When the (0 0 1) facet of F5K2Ti in Pnma, No. 62 (terminated by K over 2 F, K and 2 F) is calculated with r2SCAN+U, the tensile surface stress averaged over directions is 0.0 N/m.
We ran r2SCAN with HSE06 band edges on F on O's site in 2H-AgCoO2 in P63/mmc (in the growth that favours it most) (remark: further charges may be stable) and found that its formation energy with Fermi level at valence band top (charge +1) is -0.37 eV.
We ran HSE06 on the (0 0 1) facet of CuLaMgS3 in P21/m, No. 11 (terminated by S over MgS, from the bulk band edges) and found that its electron affinity is 3.90 eV.
We ran HSE06 on the (2 1 1) facet of GeO3Sr in Pm-3m, No. 221 (terminated by a half-occupied layer of O over SrGeO, from the bulk band edges) and found that its electron affinity is 5.48 eV.
When the (1 0 0) facet of AgMo3O14P2 in P21/m, No. 11 (terminated by Ag over O) is calculated with r2SCAN+U, the outer atoms move out from slab middle (Ag) is -0.58 Å.
When the (0001) facet of GaS in R3m, No. 160 (terminated by S over Ga, from the bulk band edges) is calculated with r2SCAN+rVV10, the electron affinity is 3.92 eV.
We ran r2SCAN+U on the (0 1 0) facet of mullite-type Mn2O5Y (terminated by 2 O over Y, from the bulk band edges) and found that its ionization potential is 4.90 eV.
When K on Ba's site in BaZrN2 in P4/nmm is calculated with DD-RSH-CAM, the transition level above valence band (0/-1) is 0.22 eV and the transition level below conduction band (0/-1) is 2.15 eV.
We ran r2SCAN+rVV10 with HSE06 band edges on Cd on Te's site in MgCd4Te5 in I-4m2 (site 2c at 0 0.5 0.25, in the growth that favours it most) (remark: further charges may be stable) and found that its formation energy with Fermi level at valence band top (charge +2) is 0.25 eV, its formation energy with Fermi level at valence band top (charge +1) is 1.22 eV, its formation energy with Fermi level at valence band top (charge 0) is 2.14 eV, its formation energy with Fermi level at valence band top (charge -1) is 3.77 eV and its formation energy with Fermi level at valence band top (charge -2) is 5.83 eV.
When the (1 0 1) facet of Ag2Ge2Nd in I4/mmm, No. 139 (terminated by Ag over Ge and, on the other side, terminated by Nd over Ag) is calculated with r2SCAN, the mean surface energy is 1.23 J/m² and the mean tensile surface stress averaged over directions is 0.5 N/m.
When the (0 1 0) facet of InScTe3 in Cmc21, No. 36 (terminated by Te over Te and In) is calculated with r2SCAN+rVV10, the outer atoms move out from slab middle (Te) is -0.02 Å.
We ran r2SCAN on the (1 0 0) facet of AlGaO6Te in P42nm, No. 102 (terminated by 3 O over GaAlTe, from the bulk band edges) and found that its electron affinity is 6.16 eV.
When a missing hafnium atom adjacent to a tungsten atom occupying a hafnium lattice site in m-HfO2 is calculated with r2SCAN (remark: the host may rearrange around W_Hf–v_Hf(+1); the host may rearrange around W_Hf–v_Hf(0); W_Hf–v_Hf can rearrange into a lower defect), the metastable transition level above valence band (+1/0) is 1.02 eV.
We ran HSE06 on the random-alloy phase of Al0.25Ga0.75N in P63mc, No. 186 and found that its calculated band gap is 3.74 eV. Measurements on Al0.25Ga0.75N (alloy, amorphous) find an optical gap of 4.1 eV (film, from transmission cutoff near 300 nm, UV-visible transmission).
When a missing zirconium atom in half-Heusler NiSnZr is calculated with r2SCAN with HSE06 band edges (remark: further charges may be stable), the transition level above valence band (0/-1) is 0.15 eV, the transition level below conduction band (0/-1) is 0.43 eV, the transition level above valence band (-1/-2) is 0.53 eV and the transition level below conduction band (-1/-2) is 0.05 eV.
When O vacancy in ZrGeO4 in I41/a is calculated with r2SCAN with HSE06 band edges (remark: further charges may be stable), the transition level above valence band (+2/0) is 2.84 eV and the transition level below conduction band (+2/0) is 2.94 eV.
When the (10-10) surface of Ta2V3Si in P63/mmc (ending in 2 Si over 2 V) is calculated with r2SCAN, the work function is 4.75 eV.
When S3Ta in P21/m, No. 11 is calculated with r2SCAN+rVV10, the volume is 18.1 Å³ per atom. When S3Ta (C2/m) is measured, the volume is 19.46 Å³/atom (293 K, diffraction).
When Hf vacancy in Hf3Ni4Bi4 in I-42m (site 4d at 0 0.5 0.25) is calculated with r2SCAN with HSE06 band edges (remark: further charges may be stable), the unpaired electrons (charge -1) is 3, the unpaired electrons (charge -3) is 1 and the unpaired electrons (charge -4) is 0.00.
When a copper atom occupying a magnesium lattice site in NaCl-type MgSe is calculated with r2SCAN with HSE06 band edges (remark: further charges may be stable), the unpaired electrons (charge 0) is 1 and the unpaired electrons (charge -1) is 0.00.
We ran r2SCAN on a neutral missing tungsten atom in La6O12W in R-3, No. 148 (W-rich) and found that its unrelaxed formation energy is 19.67 eV and its change of net moment is 2 μB.
We ran r2SCAN on the (1 1 0) facet of Gd2O7Ti2 in C2/m, No. 12 (terminated by O over O and Gd) and found that its filled surface states above valence top is 0.33 eV and its tensile surface stress averaged over directions is 1.4 N/m.
When the (110) surface of MgNb2O6 in Pbcn (ending in O over O and MgNb, from the bulk band edges) is calculated with HSE06, the ionization potential is 8.21 eV.
We ran HSE06 on Fe migration by the interstitial mechanism in Sc2O3 in Ia-3 (bixbyite, charge +3, unpaired electrons: 5) and found that its migration barrier (in all three dimensions) is 1.60 eV.